Calculated properties

1. niobium(V) oxide (I4/mmm): PBEsol (remark: doubtful) lattice constant c 9.605 Å
2. FeMnNi6 (P4/mmm), +0.5% biaxial strain in the (100) plane: PBEsol lattice constant c 7.038 Å, density 8.927 g/cm³, mean distance to the nearest neighbour 2.460 Å, shortest distance from Fe to its first shell of neighbours 2.455 Å, longest distance from Fe to its first shell of neighbours 2.473 Å, strain normal to the (100) plane -0.560 %
3. S2ScTl (P6_3/mmc), +2% biaxial strain in the (10-10) plane: r2SCAN lattice constant c 15.26 Å, density 5.456 g/cm³, mean distance to the nearest neighbour 2.753 Å, shortest distance from Tl to its first shell of neighbours 3.228 Å, longest distance from Tl to its first shell of neighbours 3.253 Å, strain normal to the (10-10) plane -1.219 %; vs experimental value: unstrained S2ScTl (P63/mmc): a = 3.761, c = 14.942 Å (powder)
4. C7GePb2Si6 (P3m1), -3.6% biaxial strain in the (0001) plane: rev-vdW-DF2 (remark: doubtful) lattice constant c 24.78 Å, strain normal to the (0001) plane 0.240 %
5. Pb2GaSbO6 (P4/mmm), -2% biaxial strain in the (100) plane: PBE lattice constant c 7.974 Å, density 9.178 g/cm³, mean distance to the nearest neighbour 2.109 Å, shortest distance from Ga to its first shell of neighbours 1.961 Å, longest distance from Ga to its first shell of neighbours 2.030 Å, strain normal to the (100) plane 1.465 %
6. NbO8Si2Y (I-4), +1.5% biaxial strain in the (100) plane: PBEsol lattice constant c 10.76 Å, density 5.030 g/cm³, mean distance to the nearest neighbour 1.743 Å, shortest distance from Si to its first shell of neighbours 1.658 Å, longest distance from Si to its first shell of neighbours 1.673 Å, strain normal to the (100) plane -1.246 %
7. CeCu2GeSi (I4mm), -1.6% biaxial strain in the (100) plane: PBEsol lattice constant c 9.681 Å, density 7.668 g/cm³, mean distance to the nearest neighbour 2.494 Å, shortest distance from Cu to its first shell of neighbours 2.325 Å, longest distance from Cu to its first shell of neighbours 2.423 Å, strain normal to the (100) plane 1.057 %
8. C3MoTa2 (I4/mmm), -2% uniaxial strain along [100]: PBE lattice constant c 13.41 Å, density 12.55 g/cm³, mean distance to the nearest neighbour 2.188 Å, shortest distance from Mo to its first shell of neighbours 2.208 Å, longest distance from Mo to its first shell of neighbours 2.256 Å, mean transverse strain 0.537 %
9. wurtzite cadmium sulphide, -1% biaxial strain in the (10-10) plane: PBEsol lattice constant c 6.654 Å, density 4.876 g/cm³, mean distance to the nearest neighbour 2.518 Å, shortest distance from S to its first shell of neighbours 2.518 Å, longest distance from S to its first shell of neighbours 2.522 Å, strain normal to the (10-10) plane 1.146 %; vs experimental value: unstrained CdS (P63mc): c = 6.713 Å; unstrained CdS (greenockite, hexagonal, P63mc): density 4.82 g/cm³
10. TaNbCN (R3m), -2% biaxial strain in the (10-10) plane: PBEsol lattice constant c 15.07 Å, density 11.79 g/cm³, mean distance to the nearest neighbour 2.158 Å, shortest distance from Nb to its first shell of neighbours 2.147 Å, longest distance from Nb to its first shell of neighbours 2.278 Å, strain normal to the (10-10) plane 1.465 %
11. CaHfCd6 (P4/mmm), +0.8% uniaxial strain along [100]: PBEsol lattice constant c 4.500 Å, density 8.507 g/cm³, mean distance to the nearest neighbour 3.031 Å, shortest distance from Ca to its first shell of neighbours 3.098 Å, longest distance from Ca to its first shell of neighbours 3.216 Å, mean transverse strain -0.199 %
12. gallium(III) arsenide (P6_3/mmc): rev-vdW-DF2 (remark: doubtful) lattice constant c 7.460 Å
13. Al5V2 (P4/mbm), -1% uniaxial strain along [100]: PBEsol lattice constant c 2.699 Å, density 3.657 g/cm³, mean distance to the nearest neighbour 2.656 Å, shortest distance from Al to its first shell of neighbours 2.637 Å, longest distance from Al to its first shell of neighbours 2.919 Å, mean transverse strain 0.181 %
14. NiRu (P4/mmm), +1.5% uniaxial strain along [100]: PBEsol lattice constant c 3.601 Å, density 11.09 g/cm³, mean distance to the nearest neighbour 2.555 Å, shortest distance from Ni to its first shell of neighbours 2.555 Å, longest distance from Ni to its first shell of neighbours 2.600 Å, mean transverse strain -0.536 %
15. IrO2 (P42/mnm), -1.6% uniaxial strain along [100]: PBE lattice constant c 3.193 Å, density 11.36 g/cm³, mean distance to the nearest neighbour 1.979 Å, shortest distance from O to its first shell of neighbours 1.979 Å, longest distance from O to its first shell of neighbours 2.013 Å, mean transverse strain 0.663 %; vs experimental value: unstrained IrO2 (rutile, P42/mnm): a = 4.499, c = 3.153 Å (300 K, synchrotron powder XRD); unstrained IrO2 (tetragonal, P42/mnm): density 11.7 g/cm³ (298 K)
16. Ti3Ru5RhAl3 (P4mm), +4.5% uniaxial strain along [100]: PBE lattice constant c 17.91 Å, density 7.987 g/cm³, mean distance to the nearest neighbour 2.630 Å, shortest distance from Ti to its first shell of neighbours 2.607 Å, longest distance from Ti to its first shell of neighbours 3.196 Å, mean transverse strain -1.141 %
17. CdHgS2 (R3m), +0.5% uniaxial strain along [11-20]: PBE lattice constant c 20.58 Å, density 5.912 g/cm³, mean distance to the nearest neighbour 2.576 Å, shortest distance from Cd to its first shell of neighbours 2.571 Å, longest distance from Cd to its first shell of neighbours 2.573 Å, mean transverse strain -0.176 %
18. SRO (I4/mcm), -2.4% uniaxial strain along [100]: r2SCAN lattice constant c 8.039 Å, density 6.511 g/cm³, mean distance to the nearest neighbour 2.095 Å, shortest distance from Ru to its first shell of neighbours 1.971 Å, longest distance from Ru to its first shell of neighbours 2.010 Å, mean transverse strain 0.743 %; vs experimental value: unstrained SrRuO3 (orthorhombic, Pnma): density 6.484 g/cm³
19. moncheite (platinum ditelluride), +2% biaxial strain in the (10-10) plane: PBE+D3(BJ) lattice constant c 5.203 Å, density 10.06 g/cm³, mean distance to the nearest neighbour 2.699 Å, shortest distance from Te to its first shell of neighbours 2.699 Å, longest distance from Te to its first shell of neighbours 2.722 Å, strain normal to the (10-10) plane -1.389 %; vs experimental value: unstrained PtTe2 (CdI2 type, P-3m1): a = 4.01, c = 5.201 Å; unstrained PtTe2 (moncheite, P-3m1): density 10.16 g/cm³
20. sodium niobium oxide (Pna2_1), +3% biaxial strain in the (001) plane: LDA (remark: doubtful) lattice constant c 7.562 Å, mean distance to the nearest neighbour 1.977 Å, shortest distance from Nb to its first shell of neighbours 1.860 Å, longest distance from Nb to its first shell of neighbours 2.142 Å, strain normal to the (001) plane -2.602 %
21. CdFeO2 (P4/mmm), at 3 GPa: PBEsol (remark: doubtful) lattice constant c 3.054 Å
22. ILaS4Sc2 (P4/mmm), -2% uniaxial strain along [100]: PBEsol lattice constant c 10.49 Å, density 3.388 g/cm³, mean distance to the nearest neighbour 2.575 Å, shortest distance from Sc to its first shell of neighbours 2.464 Å, longest distance from Sc to its first shell of neighbours 2.797 Å, mean transverse strain 0.789 %
23. BiIn3O6 (R3), +1% biaxial strain in the (11-20) plane: PBEsol lattice constant c 14.88 Å, density 7.855 g/cm³, mean distance to the nearest neighbour 2.164 Å, shortest distance from O to its first shell of neighbours 2.123 Å, longest distance from O to its first shell of neighbours 2.449 Å, strain normal to the (11-20) plane -0.991 %
24. O6SnSr2Zr (I4/m), -1.6% biaxial strain in the (100) plane: PBEsol lattice constant c 8.126 Å, density 6.030 g/cm³, mean distance to the nearest neighbour 2.148 Å, shortest distance from Sn to its first shell of neighbours 2.022 Å, longest distance from Sn to its first shell of neighbours 2.063 Å, strain normal to the (100) plane 1.296 %
25. O6Si2Sn (C222), at 4 GPa: PBE (remark: doubtful) lattice constant c 5.872 Å, mean distance from the Sn site to its 4 nearest neighbours 1.929 Å
26. AlNi2Sb (P4mm), +1.5% biaxial strain in the (100) plane: PBE lattice constant c 5.194 Å, density 7.331 g/cm³, mean distance to the nearest neighbour 2.486 Å, shortest distance from Al to its first shell of neighbours 2.412 Å, longest distance from Al to its first shell of neighbours 3.008 Å, strain normal to the (100) plane -2.539 %
27. BCoN2 (P-6m2): rVV10 (remark: doubtful) lattice constant c 6.504 Å
28. rutile hafnia: PBEsol (remark: doubtful) lattice constant c 3.215 Å, mean distance from the Hf site to its 6 nearest neighbours 2.089 Å
29. GeLu2Ru2Si (Pmn2_1): PBE (remark: doubtful) lattice constant c 7.221 Å
30. LiNaO6Ta2 (R3), -1% biaxial strain in the (10-10) plane: PBE lattice constant c 13.76 Å, density 7.033 g/cm³, mean distance to the nearest neighbour 1.994 Å, shortest distance from Li to its first shell of neighbours 2.190 Å, longest distance from Li to its first shell of neighbours 2.266 Å, strain normal to the (10-10) plane 0.543 %
31. sudburyite (palladium antimonide), +3% biaxial strain in the (10-10) plane: PBE lattice constant c 5.862 Å, density 8.794 g/cm³, mean distance to the nearest neighbour 2.780 Å, shortest distance from Sb to its first shell of neighbours 2.780 Å, longest distance from Sb to its first shell of neighbours 2.805 Å, strain normal to the (10-10) plane -3.706 %; vs experimental value: unstrained PdSb (NiAs type, P63/mmc): a = 4.07, c = 5.582 Å; unstrained PdSb (sudburyite, P63/mmc): density 9.41 g/cm³ (calculated from X-ray cell)
32. 8H-silicon carbide, +1.6% biaxial strain in the (10-10) plane: PBEsol lattice constant c 20.46 Å, density 3.139 g/cm³, mean distance to the nearest neighbour 1.891 Å, shortest distance from C to its first shell of neighbours 1.890 Å, longest distance from C to its first shell of neighbours 1.919 Å, strain normal to the (10-10) plane -0.537 %; vs experimental value: unstrained SiC (8H1 (ccch stacking), P63mc): a = 3.079, c = 20.147 Å; unstrained SiC (phase not stated): density 3160 kg/m³ (293 K, high purity)